crystal  symmetry  system  functional  theoretical smallest direct gap [eV]  expt.
ordered Cd$_{0.5}$Zn$_{0.5}$Te  No. 156  (0001) plane strained biaxially by -0.8%  HSE  1.472  -
BST50 (BaSrTi$_{2}$O$_{6}$)  No. 8  (001) plane strained biaxially by -1%  HSE  3.818  BaSrTi2O6 (alloy, Pm-3m): smallest direct gap = 3.96 eV (film, optical transmittance)
SnPbSi4Ge6  Pm  -3% biaxial strain in the (010) plane  r²SCAN  0.167  -
platinum(II) sulfide (PtS)  No. 131  -  GW (G0W0 from PBE)  1.120  band gap = 0.64 eV (tetragonal, B17, polycrystal, thermal gap, p-type)
PbBi$_{2}$S$_{2}$Te$_{2}$  No. 166  -  HSE  0.744  -
rutile germanium dioxide  -  [001] axis strained uniaxially by -1%  GW (G0W0 from PBE)  3.455  unstrained GeO2 (rutile, P42/mnm): band gap = 4.68 eV (10 K, optical absorption)
Cu$_{2}$InGaO$_{4}$  No. 12  under 5 GPa pressure  PBE0  3.067  -
Hf$_{4}$SnPtS$_{12}$  -  2D slab  GGA-PBEsol  1.368  -
ordered Ga$_{1.5}$Al$_{0.5}$O$_{3}$  No. 146  (0001) plane strained biaxially by +1%  HSE06@PBE  4.572  Ga1.5Al0.5O3 (alloy, monoclinic beta, C2/m): band gap = 5.15 eV (film, XPS energy loss onset)
TaVO$_{5}$  No. 11  -  r²SCAN  2.018  -
CaPbZr$_{2}$O$_{6}$  No. 121  -  HSEsol  4.405  -
pyrite-type ruthenium disulfide  No. 205  (001) plane strained biaxially by +0.75%  GGA-PBEsol  0.741  unstrained RuS2 (Pa-3): smallest direct gap = 1.85 eV
rhombohedral bismuth selenide  No. 166  -  PBE+D3(BJ)  0.165  band gap = 0.27 eV (tetradymite, 298 K)
potassium chloride (KCl)  No. 194  -  PBEsol+D3  4.861  KCl (NaCl type, Fm-3m): band gap = 8.5 eV
Cu$_{2}$ZnSnSSe$_{3}$  No. 8  (001) plane strained biaxially by +3%  HSE  0.547  Cu2ZnSn(S0.25Se0.75)4 (alloy, kesterite, I-4): optical gap = 1.1 eV (film, solar cell absorber, S/(S+Se) ratio by EDS, external quantum efficiency)
ordered CdS$_{0.5}$Se$_{0.5}$  No. 8  -  r²SCAN  1.243  -
potassium bifluoride (KHF$_{2}$)  No. 140  (110) plane strained biaxially by +1.2%  HSE06@PBE  9.675  -
Li$_{2}$TaNbS$_{6}$  No. 146  (0001) plane strained biaxially by +2%  HSE06@PBE  1.905  -
MgCdZnSe3  P3m1  on the lattice of MgCdZnS3  PBE+D3(BJ)  1.500  -
cubic SrTiO3  Pm-3m  +1.5% uniaxial strain along [001], other dimensions held  GW (G0W0 from PBE)  3.502  unstrained SrTiO3 (perovskite, Pm-3m): smallest direct gap = 3.75 eV (ellipsometry)
AlPS4  I222  +2.4% biaxial strain in the (001) plane  GW (G0W0 from PBE)  4.426  -
HfZrO4  P4/mmm  at 2 GPa  GGA-PBE  3.384  -
BiRbLi2I6  Fm-3m, no. 225  -  GGA-PBE  2.379  -
antiperovskite lithium oxychloride  -  (111) plane strained biaxially by +0.75%  GW (G0W0 from PBE)  7.155  -
tetragonal silicon disulfide  No. 122  under biaxial strain of +1.6% in the (001) plane, other dimensions fixed  GW (G0W0 from PBE)  4.834  -
CdMg$_{3}$Se$_{2}$Te$_{2}$  No. 6  -  HSE06@PBE  1.991  -
ordered CaTe$_{0.5}$Se$_{0.5}$  No. 129  -  LDA (VWN)  1.306  -
ordered Zr$_{0.5}$Ti$_{0.5}$O$_{2}$  No. 123  -  HSEsol  2.915  Zr0.5Ti0.5O2 (alloy, Pbcn): band gap = 3.65 eV (diffuse reflectance at room temperature)
SrAl2HfO6  R32  at 3 GPa  RPBE  3.728  -
Mg$_{2}$GeSiO$_{6}$  No. 146  -  HSE06@PBE  6.634  -
tin monoxide (SnO)  No. 36  -  GGA-PBE  1.619  SnO (P4/nmm): smallest direct gap = 2.27 eV
BiSeI  Pnma  -  LDA  1.425  BiSeI (Pnma): smallest direct gap = 1.39 eV (film, room-temperature photoluminescence peak)